{"compound": "Ni₃O₂", "space_group": "R3̄m", "method": "PET-OMAD-S (machine-learned potential)", "volume per atom [Å3/atom]": 10.9}
{"compound": "L12 LaPd₃", "space_group": "Pm3̄m", "system": "(001) biaxial strain, ε = -2.4%", "method": "r²SCAN", "volume per atom [Å3/atom]": 18.1, "experiment": "unstrained LaPd3 (Pm-3m): volume 18.98 Å³/atom (diffraction)"}
{"compound": "Al₄P₃As", "space_group": "P4̄m2", "system": "in the Ga₄P₃As lattice", "method": "GGA-PBEsol", "remark": "without LO-TO splitting", "highest phonon wavenumber at q = 0 (without LO–TO splitting) [cm⁻¹]": 464}
{"compound": "cubic BN", "system": "uniaxially strained by +2.4% along [110], zero transverse strain", "method": "non-SCC DFTB (tight binding)", "electron effective mass m* [m0]": 0.52}
{"compound": "B19 MoPt", "system": "(010) biaxial strain, ε = +2.25%", "method": "DFT-LDA", "volume per atom [Å3/atom]": 15.1}
{"compound": "rutile SnO₂", "system": "starting from the rutile prototype", "method": "GGA-PBEsol", "remark": "without LO-TO splitting", "highest phonon wavenumber at q = 0 (without LO–TO splitting) [cm⁻¹]": 733, "experiment": "highest zone-centre phonon 776 cm⁻¹ (rutile, B2g Raman)"}
{"compound": "Zr₂Si", "space_group": "I4/mcm", "method": "GGA-PBE", "mean density of states in a window of roughly ±0.2 eV centred on E_F [states/eV per atom]": 0.501}
{"compound": "MoRuN", "space_group": "P4/nmm", "method": "TPSS", "remark": "doubtful: it includes the strain energy of another functional's geometry", "E_form [eV per atom]": -0.06}